Computed values

At the r2SCAN+rVV10 level, ThIF3 (space group Pnma) shows a V/N of 18.6 A^3/atom.
According to r2SCAN+U, Sr6Ni4Ga2O17 (space group C222_1) (treated as non-magnetic) has a V/N of 12.1 A^3/atom.
According to r2SCAN meta-GGA, Sr2Y2RhPd3 (space group Pmm2) has a V/N of 24.4 A^3/atom.
According to BEEF-vdW, NaScO2 (space group P6_3/mmc) has a V/N of 12.2 A^3/atom. In experiments on NaScO2 (R-3m), the volume is 11.77 Å³/atom (diffraction).
At the BEEF-vdW level, Ba3Pd8 (space group R3m) shows a V/N of 23.1 A^3/atom.
At the r2SCAN meta-GGA level, Y2PdAg (space group Fm-3m) shows a V/N of 22.6 A^3/atom.
According to BEEF-vdW, LiBiZrF8 (space group I-4) has a V/N of 14.0 A^3/atom.
According to PBE0, RbAlMo2O8 (space group P-3m1) has a V/N of 17.2 A^3/atom.
According to r2SCAN meta-GGA, 1:2 ordered perovskite Ba3MgNb2O9 has a V/N of 13.7 A^3/atom. Measurements on it find a volume of 13.65 Å³/atom (diffraction).
At the r2SCAN+rVV10 level, PdTl2 (space group I4/mcm) shows a V/N of 22.0 A^3/atom. Measurements on PdTl2 (I4/mcm) find a volume of 21.58 Å³/atom (diffraction).
At the r2SCAN+rVV10 level, K2PtAs2 (space group Cmcm) shows a V/N of 27.3 A^3/atom.
At the r2SCAN meta-GGA level, W2B (space group I4/mcm) shows a V/N of 12.3 A^3/atom. Experiment gives W2B (I4/mcm) a volume of 12.26 Å³/atom (diffraction).
At the r2SCAN+rVV10 level, Ag3NbSe4 (space group P-43m) shows a V/N of 28.8 A^3/atom.
At the r2SCAN+rVV10 level, TiP2O7 (space group P21) shows a V/N of 12.8 A^3/atom.
At the r2SCAN+rVV10 level, ZrBr (space group R-3m) shows a V/N of 25.2 A^3/atom. When it is measured, the volume is 24.86 Å³/atom (diffraction).
According to r2SCAN meta-GGA, NaAlO2 (space group P41212) has a V/N of 12.4 A^3/atom.
At the DFT (PBE) level, MgRhCu4 (space group Cmmm) shows a V/N of 13.1 A^3/atom.
At the r2SCAN meta-GGA level, RaBaO2 (space group Pmmn) shows a V/N of 22.4 A^3/atom.
At the r2SCAN meta-GGA level, YNi3Ru3P4 (space group P-6m2) shows a V/N of 13.3 A^3/atom.
According to r2SCAN meta-GGA, SrSmThAl6H (space group P3m1) has a V/N of 22.1 A^3/atom.
At the r2SCAN meta-GGA level, CaCu2S2 (space group P42/m) shows a V/N of 19.7 A^3/atom.
According to r2SCAN meta-GGA, Co2VSn (space group Fm-3m) has a V/N of 13.3 A^3/atom. As measured, it has a volume of 13.37 Å³/atom (diffraction).
According to r2SCAN meta-GGA, Ba5Nb2O10 (space group P1) has a V/N of 20.1 A^3/atom.
According to r2SCAN+rVV10, Na3NbI2F6 (space group P-3) has a V/N of 20.7 A^3/atom.